Simulation summary

Within r²SCAN, MgSiN2 (space group R3m) is found to have a volume of 11 Å³ per atom. Within PBEsol, HfNTi (space group Cmmm) (-2% biaxial strain in the (100) plane) is found to have a density of states within about 0.2 eV of the Fermi level of 0.436 states/eV per atom, an energy relative to the unstrained cell of 18.86 meV/atom and a mean in-plane stress, positive in tension of -11.13 GPa. In experiments on AlN (F-43m), the highest zone-centre phonon is 646 cm⁻¹ (film, infrared spectroscopic ellipsometry). w-AlN (+1.5% biaxial strain in the (0001) plane) was studied in PBE (remark: without LO-TO splitting), where its highest zone-center phonon frequency equals 696 cm⁻¹. Within PBE, Cd2MgSSe2 (space group Imm2) is found to have a mean electron effective mass of 0.13 electron masses. Ba2O6RuTi (space group Fm-3m) was studied in MACE-MPA-0 (machine-learned potential), where its bulk modulus equals 168 GPa. Within PBEsol, AsOZr2 (space group R-3m) (at 7.5 GPa) is found to have a lattice constant a of 3.449 Å, a lattice constant c of 17.42 Å, a density of 7.588 g/cm³, a mean distance to the nearest neighbour of 2.382 Å and a mean distance from the As site to its 6 nearest neighbours of 2.674 Å. As measured, N2NaNb (R-3m) has a = 3.144, c = 16.942 Å (single crystal, single-crystal diffraction). N2NaNb (space group R-3m) was studied in r²SCAN, where its lattice constant a equals 3.125 Å, its lattice constant c equals 16.85 Å, its density equals 5.031 g/cm³ and its mean distance to the nearest neighbour equals 2.204 Å. Within PET-OMat-S (machine-learned potential), BiNbO6Pb2 (space group P4/mmm) is found to have a volume of 16 Å³ per atom.